First-principles data

- Si₃C₂Ge (Imm2, No. 44), N incorporated on the C sublattice (NC), 25% N: r2SCAN+rVV10 density of states within about 0.4 eV of the Fermi energy 0.139 states/eV per atom
- zinc indium sulfide (I4̄, No. 82): r2SCAN0 calculated largest energy gap near the Fermi level 3.644 eV, calculated energy gap between occupied and unoccupied states 3.644 eV; vs experimental value: ZnIn2S4 (hexagonal, P63mc): band gap 2.5 eV (powder, 300 K, UV-Vis diffuse reflectance)
- rock salt magnesium sulfide, (001) surface, 12.9 Å film: PET-OMat-S (machine-learned potential) surface energy per unit area 0.39 J m⁻²
- ZnCdSSe (P3m1, No. 156), (112̄0) surface, 6.1 Å film: DFT-PBEsol ⟨d_NN⟩ 2.358 Å, separation of the film's two opposite outermost atomic planes 4.367 Å, minimum nearest-neighbour distance 2.241 Å